Computed values

Calculations on KSc$_2$FeO$_6$ (space group R-3) (at the lattice parameters of KLa$_2$FeO$_6$) with DFT-PBEsol (remark: doubtful) yield a calculated band gap of 0.46 eV.
Calculations on RbTaSI$_4$ (space group C2) with optB88-vdW yield a mean electron effective mass of 0.90 m_e.
With PET-OMAD-S (machine-learned potential), we obtain for BaLi$_2$AlS$_4$ (space group I222) (remark: without LO-TO splitting) a highest zone-center phonon frequency of 419 cm-1.
Calculations on Mg$_4$Te$_3$O (space group P-43m) with hybrid DFT (HSE06) yield a calculated band gap of 0.92 eV.
With DFT-PBEsol, we obtain for Ta$_2$HfW$_3$ (space group Cmmm) a bulk modulus of 234 GPa.
With DFT-PBEsol, we obtain for Y$_3$PtGa$_3$Si$_2$ (space group P-62m) an elastic constant C33 of 188.0 GPa, an elastic constant C44 of 87.01 GPa, a Poisson's ratio (Hill average) of 0.282, a longitudinal speed of sound in a polycrystal of 4.803 km/s, a transverse speed of sound in a polycrystal of 2.648 km/s and an elastic Debye temperature of 330.6 K.
With DFT (LDA), we obtain for LiCa$_2$PSe (space group P4/mmm) (biaxially strained by -3% in the (001) plane) a volume of 23.1 Å³/atom.
Calculations on Nb$_7$Cr (space group Cmmm) with DFT (r2SCAN) yield a density of 8.476 g/cm³, a mean distance to the nearest neighbour of 2.772 Å, a lattice constant a of 6.515 Å, a lattice constant b of 13.01 Å, a lattice constant c of 3.247 Å and a mean distance from the Nb site to its first shell of neighbours of 2.994 Å.
Calculations on SrY2F8 (space group C2/m) (-1.5% uniaxial strain along [001]) with DFT-PBEsol yield a mean electronic relative permittivity of 2.578 and a long-wavelength refractive index (mean over directions) of 1.606.
Calculations on ordered BaGa$_{0.5}$Al$_{3.5}$ (space group P-4m2) with HSE03 yield a calculated band gap of 0.00 eV.
Experimentally, Ir (Fm-3m) has a product of resistivity and mean free path of 3.8 10⁻¹⁶ Ω m² (film, 295 K, by Fuchs' model, Fuchs-Sondheimer fit of resistivity against thickness). With r2SCAN+D3(BJ), we obtain for Ir ((111) in-plane biaxial strain of +1.6%, no out-of-plane cell relaxation) a density of states within about 0.2 eV of the Fermi level of 0.925 states/eV per atom, a mean Fermi velocity of 7.829 10⁵ m/s, a Drude plasma energy (mean over directions) of 10.58 eV, a Drude plasma energy (in the basal plane) of 10.59 eV, a Drude plasma energy (along c) of 10.58 eV and a resistivity times mean free path, ρλ (mean over directions) of 3.782 10⁻¹⁶ Ω m².
With MACE-MPA-0 (machine-learned potential), we obtain for LaEr$_2$Ga (space group P4/mmm) a shear modulus (Hill average) of 28.22 GPa, a Young's modulus (Hill average) of 70.60 GPa, an elastic constant C11 of 89.72 GPa, an elastic constant C12 of 31.13 GPa, an elastic constant C13 of 33.03 GPa and an elastic constant C33 of 58.99 GPa.
Calculations on Ag2CoSnS4 (space group I-42m) with r2SCAN-L yield a net magnetic moment of 0.00 μB/atom.
Calculations on ordered Hf$_{0.75}$Ti$_{0.25}$O$_2$ (space group C2/m) (biaxially strained by -1.6% in the (001) plane) with vdW-DF yield a volume of 12.3 Å³/atom.
With r2SCAN+D3(BJ)-ATM, we obtain for MgSc$_2$HfO$_6$ (space group R-3) a formation energy of -3.59 eV/atom.
With DFT (r2SCAN), we obtain for Ta$_3$W (space group P2/m) an electron-phonon coupling constant λ of 0.648 and an electrons' mean free path at 300 K of 5.250 nm.